{"compound": "PdO2", "space_group": "P42/mnm", "system": "no spin", "method": "r2SCAN+rVV10", "heat of formation [eV atom⁻¹]": -0.5}
{"compound": "lutetium copper selenide LuCuSe2", "space_group": "P2/m", "method": "DFT-r2SCAN", "remark": "without LO-TO splitting", "top zone-centre optical mode [cm⁻¹]": 213}
{"compound": "NbIrB", "space_group": "Pnma", "method": "DFT-PBE", "mass density [g/cm3]": 12.92, "energy above the convex hull of competing phases [meV per atom]": 121, "energy of cohesion [eV atom⁻¹]": 7.45, "DOS at the Fermi level [per eV per atom]": 0.58}
{"compound": "intermetallic CaZn2Al3", "space_group": "P6/mmm", "method": "r2SCAN, for the best-conducting or the mean polarisation", "energy ħω_pl of the lowest plasma resonance (highest-conductivity or mean polarisation) [eV]": 13.30}
{"compound": "Hf5S13Se2", "space_group": "P21/m", "method": "a calculation of effective masses (r2SCAN on HSE06+D3's structure, without spin-orbit coupling)", "remark": "or more", "m*_e along the heaviest axis [mₑ]": 50}
{"compound": "aluminum fluoride AlF3", "space_group": "I4132", "observed": "AlF3 (R-3c): volume 10.90 Å³/atom (diffraction)", "method": "r2SCAN+rVV10", "atomic volume [A^3/atom]": 15}
{"compound": "bismuth scandium oxide BiScO3", "space_group": "R3c", "method": "DFT-r2SCAN", "net magnetization [Bohr magnetons per atom]": 0.0}
{"compound": "intermetallic MgPd", "space_group": "P4/mmm", "observed": "MgPd (Pm-3m): volume 15.78 Å³/atom (diffraction)", "method": "DFT-r2SCAN", "atomic volume [A^3/atom]": 16}
{"compound": "lithium niobium sulfide Li3NbS4", "space_group": "I-42m", "method": "r2SCAN with independent particles and HSE06's gap", "ion-clamped dielectric constant within the independent-particle approximation (IPA)": 4.92, "Abbe value": 10.8, "spread in the absorption edge across light polarizations [eV]": 0.00, "maximum theoretical power conversion efficiency (PCE) of a solar absorber layer 500 nm thick [%]": 0.9, "linear absorption coefficient at a wavelength of 589 nm [per μm]": 0.00}
{"compound": "intermetallic LaAgSn", "space_group": "P63mc", "method": "DFT-r2SCAN", "mass density [g/cm3]": 7.55, "energy above the convex hull of competing phases [meV per atom]": -61, "energy of cohesion [eV atom⁻¹]": 4.08, "DOS at the Fermi level [per eV per atom]": 0.08}
{"compound": "CoBe2Al", "space_group": "I4/mmm", "method": "DFT-r2SCAN", "atomic volume [A^3/atom]": 10}
{"compound": "manganese tin sulfide Mn2SnS3", "space_group": "P-3m1", "method": "r2SCAN+rVV10", "heat of formation [eV atom⁻¹]": -0.8}
{"compound": "shandite (Ni3Pb2S2)", "method": "phonons alone in PBEsol, at 300 K", "300 K mean free path of conduction electrons [nm]": 7.4}
{"compound": "ScTaCN", "space_group": "P4/nmm", "method": "r2SCAN+rVV10", "ħω_p (largest principal component) [eV]": 5.98, "difference between the maximum and minimum plasma frequencies [eV]": 4.84}
{"compound": "CNSTl", "space_group": "Pbcm", "method": "DFT-r2SCAN", "ε(0)": 22}
{"compound": "BNaO6Si2", "space_group": "P43", "method": "DFT-PBEsol", "computed energy band gap [eV]": 5.2}
{"compound": "Cl4P4Sn5Zn2", "space_group": "P2/m", "method": "DFT-r2SCAN", "atomic volume [A^3/atom]": 26}
{"compound": "SSeTa", "space_group": "P3m1", "method": "optB86b-vdW", "heat of formation [eV atom⁻¹]": -1.0}
{"compound": "lithium telluride Li2Te", "space_group": "Fd-3m", "method": "HSE06 with spin-orbit coupling", "valence-band-edge valley splitting calculated with HSE06 [meV]": 0.000, "E_g^dir − E_g (HSE06+SOC) [eV]": 0.00}
{"compound": "sodium platinum iodide Na2PtI6", "space_group": "Fm-3m", "method": "DFT-HSE06", "computed energy band gap [eV]": 1.0}
{"compound": "Rb2NiCl6", "space_group": "I4/mmm", "method": "r2SCAN+rVV10", "mass density [g/cm3]": 3.27, "energy of cohesion [eV atom⁻¹]": 3.00}
{"compound": "lithium magnesium aluminum telluride LiMg2AlTe4", "space_group": "I-4", "method": "DD-r2SCANH with spin-orbit coupling", "smallest vertical gap relative to the band gap E_g, both from DD-r2SCANH [eV]": 0.00}
{"compound": "terbium hydride TbH3", "space_group": "Fm-3m", "method": "scattering in proportion to the density of states in r2SCAN with spin-orbit coupling", "Seebeck coefficient α (no doping, 300 K, 1/τ ∝ DOS) [uV/K]": 63, "thermopower at 300 K for electron doping of 10²⁰ cm⁻³ in the DOS scattering model [uV/K]": 58, "thermopower at p = 10²⁰ cm⁻³ and T = 300 K with a scattering rate proportional to the density of states [uV/K]": 67}
{"compound": "intermetallic HoTl4In5", "space_group": "Cmmm", "method": "DFT-r2SCAN", "remark": "4f moments left out", "net magnetization [Bohr magnetons per atom]": 0.0}